Q: What does DFT-PBEsol give for a neutral Al vacancy in KAlC2O6 [R-3] (40-atom cell)?
A: The calculated widest gap near the Fermi level is 4.762 eV and the calculated gap between filled and empty levels is 0.000 eV.

Q: What does DFT-HSE06 give for MnGeCl4 [C2/m]?
A: The calculated widest gap near the Fermi level is 3.991 eV, the calculated gap between filled and empty levels is 3.991 eV and the largest spin moment on one atom is 4.613 μB.

Q: What does DFT-HSE06 give for a neutral Fr vacancy (6-fold site) in Fr4IrO4 [C2/m] (36-atom cell) (remark: not the ground state; doubtful)?
A: The calculated widest gap near the Fermi level is 1.501 eV and the net spin moment of the cell is 11 μB.

Q: What does TASK give for Po substituting for S in Mg2OS [Pmmn] (1 in 8)?
A: The calculated widest gap near the Fermi level is 4.760 eV and the calculated gap between filled and empty levels is 4.760 eV.

Q: What does DD-RSH-CAM give for Se substituting for P in Zn2PN3 [Cmc21] (1 in 6)?
A: The calculated widest gap near the Fermi level is 2.654 eV, the calculated gap between filled and empty levels is 2.654 eV, the net spin moment of the cell is 1 μB and the largest spin moment on one atom is 0.449 μB.
Experimentally, undoped Zn2PN3 (Cmc21) has a band gap of 4.2 eV (powder, N K-edge X-ray emission and absorption spectroscopy).

Task: estimate the DFT-HSE06 result for Cl replacing O (site 2 of 3) in yavapaiite-type BaZrP2O8 (1 in 32).
Answer: calculated widest gap near the Fermi level 5.023 eV, calculated gap between filled and empty levels 0.792 eV, net spin moment of the cell 1 μB and largest spin moment on one atom 0.209 μB

Q: What does HLE16 give for a neutral Rb self-interstitial in Rb4CuSi2O7 [P-1] (28-atom cell)?
A: The calculated widest gap near the Fermi level is 3.531 eV and the calculated gap between filled and empty levels is 0.039 eV.

Task: estimate the DFT-HSE06 result for H substituting for O (2-fold site) in ZnMoO4 [P2/c] (1 in 16).
Answer: calculated widest gap near the Fermi level 2.337 eV, calculated gap between filled and empty levels 2.337 eV and net spin moment of the cell 1 μB
In the lab, undoped ZnMoO4 (wolframite, P2/c) shows a band gap of 3.22 eV.